Task: estimate the r²SCAN result for ILaTl in No. 166.
Answer: energy of formation -1.13 eV/atom

Task: estimate the r²SCAN result for La2O2Te in No. 139.
Answer: energy of formation -3.31 eV/atom

Task: estimate the r²SCAN result for Li4TaN3 in Ibca.
Answer: energy of formation -1.05 eV/atom

Task: estimate the r2SCAN+rVV10 result for CdNaO4P in No. 43.
Answer: energy of formation -1.91 eV/atom

Task: estimate the r²SCAN result for BCuSSe in No. 24.
Answer: energy of formation -0.31 eV/atom

Task: estimate the r2SCAN+rVV10 result for CCaN2 in No. 166.
Answer: energy of formation -1.06 eV/atom
Experimentally, CCaN2 (R-3m) has a formation enthalpy of -0.911 eV/atom (298 K).

Q: What does r2SCAN+rVV10 give for Cs2O2Sn in No. 14?
A: The energy of formation is -1.56 eV/atom.

Q: What does r2SCAN+rVV10 give for wurtzite AlN in P63mc?
A: The energy of formation is -1.68 eV/atom.
As measured, it has a formation enthalpy of -318 kJ/mol (298 K, Kubaschewski thermochemical tables).

Task: estimate the r²SCAN result for Cu3P2Y in No. 164.
Answer: energy of formation -0.65 eV/atom

Task: estimate the r²SCAN result for CaRu2Si2 in I4/mmm.
Answer: energy of formation -0.79 eV/atom

Q: What does r²SCAN give for Cu3FeSe4 in No. 215?
A: The energy of formation is -0.29 eV/atom.

Q: What does r²SCAN give for KNiIn4 in Cmcm?
A: The energy of formation is -0.15 eV/atom.